First-principles data

Task: estimate the r2SCAN+D4 result for Ga3Al2AsBi4 [Imm2].
Answer: theoretical band gap 0.0 eV

Task: estimate the HSE result for Zn5GaAg [P4/mmm].
Answer: theoretical band gap 0.0 eV

Q: What does mTASK give for In2Cu2S3Te [C2] (shear strain of +1.2% between the [100] and [010] directions)?
A: The theoretical band gap is 0.9 eV.

Q: What does HSE give for Co2PtNiAl2 [P4mm] (remark: doubtful: the cell isn't fully relaxed)?
A: The theoretical band gap is 0.0 eV.

Task: estimate the HSE result for Y2Si2Se7 [C2/m].
Answer: theoretical band gap 1.3 eV

Task: estimate the HSE result for Na2CdSnSe4 [I-4].
Answer: theoretical band gap 2.3 eV

Q: What does HISS+SOC give for AlGa5PSb5 [P3m1] (lattice fixed to that of Ga5AlPAs5)?
A: The theoretical band gap is 0.0 eV.

Q: What does HSE give for SnZnMg [F-43m]?
A: The theoretical band gap is 0.0 eV.

Q: What does r2SCAN+D3(BJ) give for TaNb3Se2 [P4mm] (+3% biaxial strain in the (001) plane)?
A: The theoretical band gap is 0.0 eV.

Task: estimate the HSE result for TiGe3O8 [P-4m2].
Answer: theoretical band gap 5.6 eV

Task: estimate the GW (G0W0 from r2SCAN) result for In2C3N6 [C2/m].
Answer: theoretical band gap 2.5 eV

Q: What does PBEsol+DMFT give for GaCuNb4 [I422]?
A: The theoretical band gap is 0.0 eV.

Q: What does M06-HF give for Al5AsSb4 [I-4]?
A: The theoretical band gap is 5.5 eV.

Task: estimate the WC result for PbPdYLi [F-43m] (lattice fixed to that of LiYPdSn).
Answer: theoretical band gap 0.3 eV

Task: estimate the r²SCAN result for AuBa2P [Fm-3m] (-0.75% (111) biaxial strain).
Answer: theoretical band gap 0.9 eV

Q: What does HSE give for BiCa4K4As3 [I4mm]?
A: The theoretical band gap is 1.8 eV.

Q: What does rSCAN give for Au2ScYGe2 [P3m1]?
A: The theoretical band gap is 0.0 eV.

Q: What does r²SCAN give for SnSrS3 [C2/m]?
A: The theoretical band gap is 0.9 eV.

Q: What does MGGAC give for Se2S [C2] (+0.5% (010) biaxial strain)?
A: The theoretical band gap is 2.3 eV.

Q: What does TM give for β-Co2As2O7 [C2/m] (under 5 GPa pressure)?
A: The theoretical band gap is 1.3 eV.

Q: What does HSE give for AgPt2Y2 [Immm]?
A: The theoretical band gap is 0.0 eV.

Q: What does sX-LDA give for Sr [Fm-3m]?
A: The theoretical band gap is 0.0 eV.
Measurements on it find a band gap of 0 eV (a metal, no gap).

Q: What does r2SCAN+D3(BJ) give for Ga2Se2S3 [C2/m]?
A: The theoretical band gap is 1.4 eV.

Task: estimate the HISS result for WTa2B6 [R-3m].
Answer: theoretical band gap 0.0 eV